Computed values

[MACE-MPA-0 (machine-learned potential)] tetragonal ordered In0.8Ga0.2As [No. 82]: atomic volume = 28.5 Å^3/atom
[r2SCAN] Mg4SSe3 [Pm-3m], -0.8% uniaxial strain along [110]: atomic volume = 19.6 Å^3/atom
[LDA] Mn2CoGe [F-43m], -1% biaxial strain in the (001) plane: atomic volume = 10.9 Å^3/atom
[HSEsol] ZrPtSi2 [R-3m]: atomic volume = 15.9 Å^3/atom
[optB88-vdW] trigonal Cd3PbS3Te [No. 156]: atomic volume = 31.3 Å^3/atom
[SevenNet-l3i5 (machine-learned potential)] KNaTe [P-62m]: atomic volume = 34.8 Å^3/atom; vs experiment: KNaTe (Pnma): volume 33.78 Å³/atom (diffraction)
[PBEsol] trigonal Cs2PuCl6 [No. 164], +0.8% (11-20) biaxial strain: atomic volume = 31.9 Å^3/atom; vs experiment: unstrained Cs2PuCl6 (P-3m1): volume 32.26 Å³/atom (diffraction)
[PET-OMat-S (machine-learned potential)] SiGeN2O [P1]: atomic volume = 12.6 Å^3/atom